Computed values

AlScO3 (space group P21/m) by PBEsol → bulk modulus K 144 GPa [experimental value: AlScO3 (Pnma): bulk modulus = 218 GPa (isothermal equation of state from diffraction to 5.2 GPa)]
SrOF (space group C2/m) by PBEsol → bulk modulus K 77 GPa
SnGeAs2Se2 (space group Pnna) by rVV10 → bulk modulus K 26 GPa
MgTiCu4 (space group F-43m) by optPBE-vdW → bulk modulus K 112 GPa
CsZnInCl6 (space group P312) by PBEsol → bulk modulus K 19 GPa
Fr2Na6Te3Se (space group Fmm2) by PBEsol → bulk modulus K 16 GPa
AgHg2GaSe4 (space group I-42m) by SevenNet-l3i5 (machine-learned potential) → bulk modulus K 45 GPa
zinc-blende CoN by PBEsol → bulk modulus K 279 GPa
BGa4P4Sb (space group R3m) by PBEsol → bulk modulus K 82 GPa
MgLu2HfO6 (space group R-3) by LDA → bulk modulus K 126 GPa
BaTaNO2 (space group P4mm) by SevenNet-l3i5 (machine-learned potential) → bulk modulus K 125 GPa
YAlN2 (space group P2/m) by PBEsol → bulk modulus K 181 GPa